DFT results

formula & space group & case & method & remark & result & expt. \\
\hline
orthorhombic MgPt₄ScSi₂ & Amm2 & neutral Sc on the Pt site (site 1 of 2), 24-atom host supercell & r2SCAN+SOC & - & density of states within about 0.4 eV of the Fermi level 0.364 states/eV per atom & - \\
orthorhombic AlSi₂Ta₅ & Fmmm & substitutional Sn impurity at the Al site, 1-in-4 replacement & r2SCAN+SOC & - & substitution energy 0.92 eV & - \\
monoclinic Bi₃SbY₄ & P2/c & substitutional Se impurity at the Bi site (site 3 of 3), 1-in-12 replacement & DFT-LDA & doubtful & density of states within about 0.4 eV of the Fermi level 0.201 states/eV per atom & - \\
tetragonal COTi₄ & I4₁md & - & r2SCAN+D3(BJ) & - & density of states within about 0.4 eV of the Fermi level 0.479 states/eV per atom & - \\
tetragonal AuOY (100) surface & P4/nmm & 9.5 Å slab & MACE-MPA-0 (machine-learned potential) & - & surface energy 0.93 J/m2 & - \\
Cr23C6 & Fm-3m & Mg substituting for Cr (4-fold site), 1 in 23 & HISS & - & density of states within about 0.4 eV of the Fermi level 0.542 states/eV per atom & - \\
tetragonal Ag₂Au₂Sr & I4/mmm & substitutional In impurity at the Ag site, 1-in-10 replacement & r2SCAN meta-GGA & - & density of states within about 0.4 eV of the Fermi level 0.359 states/eV per atom & - \\
Cs2Ag2HfSe4 & C222 & neutral Cs vacancy, 36-atom cell, from the pure elements & DFT (PBEsol) & - & defect formation energy 3.10 eV & - \\
ZrRhGa & Amm2 & - & PBEsol+DMFT & - & largest lasting moment of a d shell in the paramagnet 0.038 μB; largest instantaneous moment of a d shell 1.221 μB; mass enhancement of the quasiparticles 1.032 & - \\
NiAs-type NbS & P63/mmc & (10-10) surface, 11.3 Å film & DFT (PBEsol) & - & surface energy 1.08 J/m2 & - \\
orthorhombic AgC₂N₃ & Pnma & substitutional Mg impurity at the Ag site, 1-in-8 replacement & HSE06 hybrid DFT & doubtful: a hybrid seldom loses a moment, so this one has probably kept a false state from its start & calculated widest gap near the Fermi level 2.956 eV; calculated gap between filled and empty levels 0.000 eV; net spin moment of the cell 0.000 μB; largest spin moment on one atom 0.000 μB & - \\
orthorhombic CaS₂ & Immm & - & r2SCAN meta-GGA & - & volume 23.5 Å³/atom & - \\
tetragonal AsB₄PSb₂ & I-42m & - & r2SCAN meta-GGA & - & lattice constant a 4.947 Å; lattice constant c 9.973 Å & - \\
trigonal Br₆GeSn₂ & P-31m & - & GW (G0W0 from HSE06) & - & calculated band gap 3.29 eV & - \\
rhombohedral O₆SnSr₄ & R-3c & substitutional Sb impurity at the Sn site, 1-in-4 replacement & MS-B86bl & - & net spin moment of the cell 0.994 μB; largest spin moment on one atom 0.225 μB & - \\
β-MgMoO4 & C2/m & Pd substituting for Mo (site 2 of 2), 1 in 4 & HSE06 hybrid DFT & - & calculated widest gap near the Fermi level 2.095 eV; calculated gap between filled and empty levels 2.095 eV & MgMoO4 (C2/m): optical gap 4.97 eV (the energy at which the edge's Urbach tails converge, from 100 to 500 K, by optical absorption, on a single crystal) \\
tetragonal MgPt₂Ta (110) surface & P4/mmm & 12.1 Å slab & r2SCAN meta-GGA & - & density of states within about 0.2 eV of the Fermi level 0.578 states/eV per atom & - \\
triclinic Cu₂PdPt₈ & P-1 & neutral Pd on the Cu site, 33-atom cell, μi = μi(pure element) & PET-OMAD-S (machine-learned potential) & - & defect formation energy 0.24 eV & - \\
trigonal BaSi2 & P-3m1 & Na substituting for Ba, 5.56% Na & AM05 & - & density of states within about 0.4 eV of the Fermi level 0.325 states/eV per atom & - \\
InGa3Al3N7 & R3m & neutral Ga vacancy (site 1 of 3), 42-atom cell, from the pure elements & r2SCAN meta-GGA & - & defect formation energy 7.19 eV & - \\
antiperovskite Mn₄N & Pm-3m & - & r2SCAN+rVV10 & - & density of states within about 0.4 eV of the Fermi level 0.793 states/eV per atom; spin polarisation near the Fermi level -45.74 %; largest spin moment on one atom 3.955 μB & ordered moment 3.8 μB (for Mn, 1a site) \\
tetragonal GaPt₆Y & P4/mmm & neutral Ga on the Y site, 32-atom host supercell & r2SCAN meta-GGA & - & density of states within about 0.4 eV of the Fermi level 0.565 states/eV per atom & - \\
Na2Ta2Se3Te & Cm & - & DFT (PBEsol) & - & lattice constant a 6.155 Å; lattice constant b 3.555 Å; lattice constant c 15.32 Å; density 7.649 g/cm³; mean distance to the nearest neighbour 2.705 Å; mean distance from Ta to its 6 nearest neighbours 2.649 Å & - \\
In5Ga2N7 & I-4m2 & As substituting for N (site 1 of 4), 14.3% As & DFT (PBEsol) & - & calculated gap between filled and empty levels 0.000 eV & - \\
monoclinic CuHf₃Zn₈ & Cm & neutral N in an interstitial position, 36-atom host supercell & r2SCAN+SOC & - & density of states within about 0.4 eV of the Fermi level 0.486 states/eV per atom & - \\
K2CaSn2S4 & C2/m & (100) surface, 6.5 Å film & HSE06 hybrid DFT & - & electron affinity 2.30 eV & - \\
orthorhombic N₅TiVZr₃ & Imm2 & - & DFT-LDA & not the ground state & calculated band gap 0.00 eV & - \\
K2PdSe2 & Cmc21 & - & MACE-MPA-0 (machine-learned potential) & - & shear modulus (Hill average) 9.36 GPa; Young's modulus (Hill average) 24.96 GPa; Poisson's ratio (Hill average) 0.334; longitudinal speed of sound in a polycrystal 3.090 km/s; transverse speed of sound in a polycrystal 1.543 km/s; elastic Debye temperature 167.9 K & - \\
orthorhombic S₂TeZn₃ & Imm2 & - & SevenNet-0 (machine-learned potential) & - & shear modulus (Hill average) 18.68 GPa; Young's modulus (Hill average) 50.60 GPa; Poisson's ratio (Hill average) 0.355; longitudinal speed of sound in a polycrystal 4.226 km/s; transverse speed of sound in a polycrystal 2.005 km/s; elastic Debye temperature 235.8 K & - \\
hexagonal C₂InNb₄P & P-6m2 & - & TM & - & density of states within about 0.2 eV of the Fermi level 0.436 states/eV per atom & - \\
orthorhombic Cd₂HgS₂Te & Imm2 & neutral S on the Te site, 30-atom cell, μi = μi(pure element) & DFT (PBEsol) & - & defect formation energy -0.31 eV & - \\
tetragonal Ir₈Pd & I4/mmm & - & PET-MAD-S 1.6 (machine-learned potential) & - & lowest optical phonon at the zone centre (negative if imaginary) 97.12 cm⁻¹ & - \\